DFT results

DD-r2SCANH predicts that Be$_2$SSe (P-4m2) (at 1.5 GPa) has a calculated minimum direct band gap of 4.144 eV.
HSE06 hybrid DFT gives Gd3ScS (Pm-3m) a calculated E$_g$ of 0.00 eV.
HSE06+D3 gives Sb$_2$S$_2$Se (R-3m) (-0.75% biaxial strain in the (0001) plane) (remark: doubtful) a total energy per atom referenced to zero strain of 1.022 meV atom⁻¹.
DFT (PBEsol) predicts that CaRhCl$_6$ (R-3m) (remark: doubtful) has a lattice parameter a of 11.19 angstrom and an average nearest-neighbor distance at the 12-coordinate Ca site of 3.444 angstrom.
rev-vdW-DF2 gives LaCuSe$_2$ (R-3m) a formation energy per atom of -1.12 eV/atom.
DD-r2SCANH gives Ga$_2$AlPAs$_2$ (I-4m2) (+0.8% biaxial strain in the (001) plane) a calculated E$_g$ of 2.06 eV.
EAM (force field) predicts that Pt$_4$AgTiCu$_4$ (Pmmm) (remark: doubtful: it relaxed to a cell whose proportions differ from the given one's by over 8%) has a lowest optical phonon frequency at Γ (imaginary shown as negative) of 34.92 cm^-1.
r2SCAN meta-GGA gives Zn$_8$SeTe$_7$ (P-42m) a mean atomic volume of 27.8 Å³ per atom.
DFT (PBEsol) predicts that Cu2Al2SSe3 (C2) has a bulk modulus B of 77 GPa.
DFT-LDA gives SrAuGe$_3$ (I4mm) a mean atomic volume of 20.7 Å³ per atom.
DFT-LDA gives IrRhPt10 (C2/m) a mean atomic volume of 14.6 Å³ per atom.
HSE06 hybrid DFT predicts that YCuSn (P63mc) has a DOS within ~0.2 eV of E$_F$ of 0.108 states/eV per atom.
DFT (PBEsol) predicts that Sc$_3$S$_4$ (I4/mmm) (-1.6% biaxial strain in the (100) plane) has a DOS within ~0.2 eV of E$_F$ of 0.252 states/eV per atom, a total energy per atom referenced to zero strain of 7.487 meV atom⁻¹ and an average in-plane stress (σ$_{xx}$ + σ$_{yy}$)/2 (tensile > 0) of -4.141 GPa.
r2SCAN+D4 gives InGa$_3$N$_4$ (R3m) (+0.75% shear strain between [1-100] and [11-20]) a calculated minimum direct band gap of 0.955 eV. Experimentally, InGa3N4 (alloy, P63mc) has a band gap of 2.55 eV (film, 105 nm, 295 K, optical transmission).
DFT-LDA predicts that NaCl$_2$F (P4/mmm) has an average electron effective mass of 0.44 m₀.
BLYP gives MgPb$_2$SnS$_4$ (P2/m) a mean atomic volume of 25.8 Å³ per atom.